Calculated properties

compound  space group  observed  functional  result
BSb3Ti5  P63/mcm  -  DFT (PBEsol)  shear elastic modulus 90 GPa; Young's modulus E 220 GPa
O12SbW2Y3  Pc  -  r2SCAN meta-GGA  optical dielectric constant calculated with r2SCAN 5.08
AlBr6InNi  P-1  -  r2SCAN+U  crystallographic density Dx 3.76 g/cm3; energy above the lowest-energy combination of other phases 39 meV atom⁻¹
Al12BaCd4S12Se9  Cmm2  -  G0W0 with spin-orbit coupling  theoretical electronic band gap 3.15 eV
Li2BaHfS4  I-42m  -  r2SCAN+rVV10  crystallographic density Dx 4.02 g/cm3; energy above the lowest-energy combination of other phases 87 meV atom⁻¹; cohesive energy 4.90 eV per atom
N4Si2W  P-6m2  -  r2SCAN meta-GGA  E_form -1.11 eV per atom
Y2Bi12HfOsO24  R-3  -  r2SCAN meta-GGA  mean atomic volume 17.0 A^3/atom
ordered Hg0.5Cd0.5S  I-42d  -  r2SCAN+rVV10  magnetic moment per atom 0.00 μB/atom
AsGe  C2/c  AsGe (monoclinic layered, C2/m): band gap 0.8 eV (single crystal, 77 K, scanning tunnelling spectroscopy)  HSE06 hybrid DFT  theoretical Eg^dir 1.87 eV
Co7Ge2(01-12)  P-3m1  -  r2SCAN meta-GGA  vacuum work function 4.55 eV
Mg7NiO8(001)  P4/mmm  -  r2SCAN+U  γ_surf 1.07 J m-2
SrSn3O4  P-62c  -  HSE06 hybrid DFT  theoretical electronic band gap 2.35 eV
BaS2SeZr  P4/mbm  -  r2SCAN+rVV10  crystallographic density Dx 4.79 g/cm3; cohesive energy 5.48 eV per atom
Cr6LaLu3O24  C2  -  r2SCAN meta-GGA  static dielectric constant 10.5
BaIrSn3  I4mm  -  r2SCAN meta-GGA  magnetic moment per atom 0.00 μB/atom
As34Co12Ge2K3  C2/m  -  r2SCAN meta-GGA  B0 118 GPa
Ca2F18Na3Th3  I-43m  -  r2SCAN+rVV10  E_form -4.05 eV per atom
Zr4Ni2In5  P2/m  -  r2SCAN meta-GGA  B0 101 GPa
CoAlGeO5  P-1  -  r2SCAN meta-GGA  mean atomic volume 9.0 A^3/atom
AgPtW(001)  I4mm  -  RPA, on RPBE's structures  adsorption energy of CO in the random phase approximation -0.12 eV
O16Sn9Ti3  C222  -  r2SCAN+U  crystallographic density Dx 5.52 g/cm3; energy above the lowest-energy combination of other phases 34 meV atom⁻¹
B2Se3  Cc  -  r2SCAN meta-GGA  mean atomic volume 17.1 A^3/atom
N2SbU2  I4/mmm  -  r2SCAN meta-GGA  magnetic moment per atom 0.60 μB/atom
ramsdellite O2Ti(110)  Pnma  O2Ti (rutile, P42/mnm): mean surface energy 2.2 J/m² (surface enthalpy)  r2SCAN meta-GGA  γ_surf 0.66 J m-2
O3TeZn  Pnma  -  DD-r2SCANH with spin-orbit coupling  DD-r²SCANH direct–fundamental gap difference Eg,dir − Eg 0.15 eV
GaIrMn(11-20)  P63/mmc  -  r2SCAN meta-GGA  γ_surf 1.69 J m-2
Ba24ThZr2RuO32  P4/mmm  -  r2SCANh  E_form -2.86 eV per atom
BiMo8Tc  P4/nmm  -  a learned potential, on a structure that the potential relaxed and DFT didn't  MLIP-relaxed volume (no DFT relaxation) 16.67 A^3/atom; formation energy from a machine-learning potential on its own relaxed structure without DFT relaxation 0.040 eV per atom; ML-potential decomposition energy (negative if stable, structure relaxed by the potential and not by DFT) 40 meV atom⁻¹
AlMn4N5  R-3m  -  r2SCAN meta-GGA  mean atomic volume 9.0 A^3/atom
Ba32CuF16O48Y15  Cm  -  r2SCAN meta-GGA  theoretical electronic band gap 0.76 eV
dehydroxylated pyrophyllite (Al2O11Si4)  -  -  r2SCAN+D4  E_form -3.10 eV per atom
GaRhTm(210)  Pnma  -  r2SCAN meta-GGA  r²SCAN adsorption energy E_ads of molecularly adsorbed CH4 -0.26 eV